## ZnPbP8 (space group P21/m)
DFT-r2SCAN results
lattice thermal conductivity in its best direction at 300 K by the Boltzmann equation in r2SCAN: 6.33 W/(m K)

## zinc beryllium oxide (ZnBeO₂) (space group #122), temperature: 300, grain: 20
DFT-r2SCAN results
lattice thermal conductivity in its best direction at 300 K by the Boltzmann equation in r2SCAN: 28.43 W/(m K)
mean lattice thermal conductivity with one isotope of each element at 300 K by the Boltzmann equation in r2SCAN: 28.34 W/(m K)
share of the heat-carrying phonons' scattering that is by four-phonon collisions at 300 K by the Boltzmann equation in r2SCAN: 4.1 %
free path beyond which half of the heat is carried at 300 K by the Boltzmann equation in r2SCAN: 164.8 nm
lattice thermal conductivity along a at 300 K by the Boltzmann equation in r2SCAN: 28.43 W/(m K)
lattice thermal conductivity along b at 300 K by the Boltzmann equation in r2SCAN: 28.43 W/(m K)

## CsHgSbTe3 (space group Pbca)
DFT-r2SCAN results
lattice thermal conductivity in its best direction at 300 K by the Boltzmann equation in r2SCAN: 0.42 W/(m K)

## BOPZn (space group #160), temperature: 300, grain: 20
DFT-r2SCAN results
lattice thermal conductivity in its best direction at 300 K by the Boltzmann equation in r2SCAN: 29.72 W/(m K)
mean lattice thermal conductivity with one isotope of each element at 300 K by the Boltzmann equation in r2SCAN: 30.27 W/(m K)
share of the heat-carrying phonons' scattering that is by four-phonon collisions at 300 K by the Boltzmann equation in r2SCAN: 5.9 %
free path beyond which half of the heat is carried at 300 K by the Boltzmann equation in r2SCAN: 157.9 nm
lattice thermal conductivity along a at 300 K by the Boltzmann equation in r2SCAN: 29.72 W/(m K)
lattice thermal conductivity along b at 300 K by the Boltzmann equation in r2SCAN: 29.72 W/(m K)

## CuTaVO6 (space group P21/c), temperature: 300
DFT-r2SCAN results
remark: without scattering by spins
lattice thermal conductivity in its best direction at 300 K by the Boltzmann equation in r2SCAN: 6.40 W/(m K)
mean lattice thermal conductivity with one isotope of each element at 300 K by the Boltzmann equation in r2SCAN: 4.36 W/(m K)
lattice thermal conductivity along a at 300 K by the Boltzmann equation in r2SCAN: 6.31 W/(m K)
lattice thermal conductivity along b at 300 K by the Boltzmann equation in r2SCAN: 2.96 W/(m K)
lattice thermal conductivity along c at 300 K by the Boltzmann equation in r2SCAN: 3.76 W/(m K)

## sodium bismuth telluride (NaBiTe₂) (space group #227), temperature: 300
r2SCAN+rVV10 results
lattice thermal conductivity in its best direction at 300 K by the Boltzmann equation in r2SCAN: 1.19 W/(m K)
mean lattice thermal conductivity with one isotope of each element at 300 K by the Boltzmann equation in r2SCAN: 1.19 W/(m K)
share of the heat-carrying phonons' scattering that is by four-phonon collisions at 300 K by the Boltzmann equation in r2SCAN: 12.5 %
free path beyond which half of the heat is carried at 300 K by the Boltzmann equation in r2SCAN: 15.5 nm
lattice thermal conductivity along a at 300 K by the Boltzmann equation in r2SCAN: 1.19 W/(m K)
lattice thermal conductivity along b at 300 K by the Boltzmann equation in r2SCAN: 1.19 W/(m K)
expt.: NaBiTe2 (alloy, Fm-3m): thermal conductivity = 0.64 W/(m K) (300 K)

## Al₃N₅SiZn (space group #1), temperature: 300, grain: 20
DFT-r2SCAN results
lattice thermal conductivity in its best direction at 300 K by the Boltzmann equation in r2SCAN: 67.11 W/(m K)
mean lattice thermal conductivity with one isotope of each element at 300 K by the Boltzmann equation in r2SCAN: 66.45 W/(m K)
share of the heat-carrying phonons' scattering that is by four-phonon collisions at 300 K by the Boltzmann equation in r2SCAN: 1.9 %
free path beyond which half of the heat is carried at 300 K by the Boltzmann equation in r2SCAN: 419.3 nm
lattice thermal conductivity along a at 300 K by the Boltzmann equation in r2SCAN: 61.29 W/(m K)
lattice thermal conductivity along b at 300 K by the Boltzmann equation in r2SCAN: 66.21 W/(m K)

## B₂GaO₆Y (space group #148), temperature: 300, grain: 20
DFT-r2SCAN results
lattice thermal conductivity in its best direction at 300 K by the Boltzmann equation in r2SCAN: 10.26 W/(m K)
mean lattice thermal conductivity with one isotope of each element at 300 K by the Boltzmann equation in r2SCAN: 10.15 W/(m K)
share of the heat-carrying phonons' scattering that is by four-phonon collisions at 300 K by the Boltzmann equation in r2SCAN: 3.9 %
free path beyond which half of the heat is carried at 300 K by the Boltzmann equation in r2SCAN: 46.4 nm
lattice thermal conductivity along a at 300 K by the Boltzmann equation in r2SCAN: 10.26 W/(m K)
lattice thermal conductivity along b at 300 K by the Boltzmann equation in r2SCAN: 10.26 W/(m K)

## zinc blende beryllium polonide, temperature: 300
DFT-r2SCAN results
lattice thermal conductivity in its best direction at 300 K by the Boltzmann equation in r2SCAN: 49.21 W/(m K)
mean lattice thermal conductivity with one isotope of each element at 300 K by the Boltzmann equation in r2SCAN: 49.21 W/(m K)
share of the heat-carrying phonons' scattering that is by four-phonon collisions at 300 K by the Boltzmann equation in r2SCAN: 11.9 %
free path beyond which half of the heat is carried at 300 K by the Boltzmann equation in r2SCAN: 152.5 nm
lattice thermal conductivity along a at 300 K by the Boltzmann equation in r2SCAN: 49.21 W/(m K)
lattice thermal conductivity along b at 300 K by the Boltzmann equation in r2SCAN: 49.21 W/(m K)

## zinc gallium nitride (Zn₃Ga₄N₆) (space group #58), temperature: 300
DFT-r2SCAN results
lattice thermal conductivity in its best direction at 300 K by the Boltzmann equation in r2SCAN: 55.24 W/(m K)
mean lattice thermal conductivity with one isotope of each element at 300 K by the Boltzmann equation in r2SCAN: 45.03 W/(m K)
share of the heat-carrying phonons' scattering that is by four-phonon collisions at 300 K by the Boltzmann equation in r2SCAN: 4.0 %
free path beyond which half of the heat is carried at 300 K by the Boltzmann equation in r2SCAN: 247.3 nm
lattice thermal conductivity along a at 300 K by the Boltzmann equation in r2SCAN: 49.36 W/(m K)
lattice thermal conductivity along b at 300 K by the Boltzmann equation in r2SCAN: 15.11 W/(m K)

## Br₂CsLuO₃Se (space group #14), temperature: 300
DFT-r2SCAN results
lattice thermal conductivity in its best direction at 300 K by the Boltzmann equation in r2SCAN: 0.64 W/(m K)
mean lattice thermal conductivity with one isotope of each element at 300 K by the Boltzmann equation in r2SCAN: 0.48 W/(m K)
share of the heat-carrying phonons' scattering that is by four-phonon collisions at 300 K by the Boltzmann equation in r2SCAN: 27.0 %
free path beyond which half of the heat is carried at 300 K by the Boltzmann equation in r2SCAN: 1.2 nm
lattice thermal conductivity along a at 300 K by the Boltzmann equation in r2SCAN: 0.64 W/(m K)
lattice thermal conductivity along b at 300 K by the Boltzmann equation in r2SCAN: 0.61 W/(m K)

## phenacite-type zinc orthogermanate, temperature: 300
DFT-r2SCAN results
lattice thermal conductivity in its best direction at 300 K by the Boltzmann equation in r2SCAN: 6.96 W/(m K)
mean lattice thermal conductivity with one isotope of each element at 300 K by the Boltzmann equation in r2SCAN: 4.74 W/(m K)
share of the heat-carrying phonons' scattering that is by four-phonon collisions at 300 K by the Boltzmann equation in r2SCAN: 12.9 %
free path beyond which half of the heat is carried at 300 K by the Boltzmann equation in r2SCAN: 46.0 nm
lattice thermal conductivity along a at 300 K by the Boltzmann equation in r2SCAN: 3.56 W/(m K)
lattice thermal conductivity along b at 300 K by the Boltzmann equation in r2SCAN: 3.56 W/(m K)

## stannite Cu₂SiTe₄Zn (space group #121), temperature: 300
DFT-r2SCAN results
lattice thermal conductivity in its best direction at 300 K by the Boltzmann equation in r2SCAN: 9.22 W/(m K)
mean lattice thermal conductivity with one isotope of each element at 300 K by the Boltzmann equation in r2SCAN: 8.82 W/(m K)
share of the heat-carrying phonons' scattering that is by four-phonon collisions at 300 K by the Boltzmann equation in r2SCAN: 15.3 %
free path beyond which half of the heat is carried at 300 K by the Boltzmann equation in r2SCAN: 141.4 nm
lattice thermal conductivity along a at 300 K by the Boltzmann equation in r2SCAN: 9.22 W/(m K)
lattice thermal conductivity along b at 300 K by the Boltzmann equation in r2SCAN: 9.22 W/(m K)

## CuHfLiRh₂Sn₂Zr (space group #160), temperature: 300
r2SCAN+rVV10 results
lattice thermal conductivity in its best direction at 300 K by the Boltzmann equation in r2SCAN: 2.17 W/(m K)
mean lattice thermal conductivity with one isotope of each element at 300 K by the Boltzmann equation in r2SCAN: 2.04 W/(m K)
share of the heat-carrying phonons' scattering that is by four-phonon collisions at 300 K by the Boltzmann equation in r2SCAN: 17.6 %
free path beyond which half of the heat is carried at 300 K by the Boltzmann equation in r2SCAN: 16.6 nm
lattice thermal conductivity along a at 300 K by the Boltzmann equation in r2SCAN: 1.96 W/(m K)
lattice thermal conductivity along b at 300 K by the Boltzmann equation in r2SCAN: 1.96 W/(m K)

## CF₂Y₂ (space group #164), temperature: 300, grain: 20
DFT-r2SCAN results
lattice thermal conductivity in its best direction at 300 K by the Boltzmann equation in r2SCAN: 8.70 W/(m K)
mean lattice thermal conductivity with one isotope of each element at 300 K by the Boltzmann equation in r2SCAN: 7.62 W/(m K)
share of the heat-carrying phonons' scattering that is by four-phonon collisions at 300 K by the Boltzmann equation in r2SCAN: 7.0 %
free path beyond which half of the heat is carried at 300 K by the Boltzmann equation in r2SCAN: 18.5 nm
lattice thermal conductivity along a at 300 K by the Boltzmann equation in r2SCAN: 8.70 W/(m K)
lattice thermal conductivity along b at 300 K by the Boltzmann equation in r2SCAN: 8.70 W/(m K)

## Cu2HgTiS4 (space group P-42m), temperature: 300
DFT-r2SCAN results
lattice thermal conductivity in its best direction at 300 K by the Boltzmann equation in r2SCAN: 1.17 W/(m K)
mean lattice thermal conductivity with one isotope of each element at 300 K by the Boltzmann equation in r2SCAN: 1.12 W/(m K)
share of the heat-carrying phonons' scattering that is by four-phonon collisions at 300 K by the Boltzmann equation in r2SCAN: 35.7 %
free path beyond which half of the heat is carried at 300 K by the Boltzmann equation in r2SCAN: 9.7 nm
lattice thermal conductivity along a at 300 K by the Boltzmann equation in r2SCAN: 1.17 W/(m K)
lattice thermal conductivity along b at 300 K by the Boltzmann equation in r2SCAN: 1.17 W/(m K)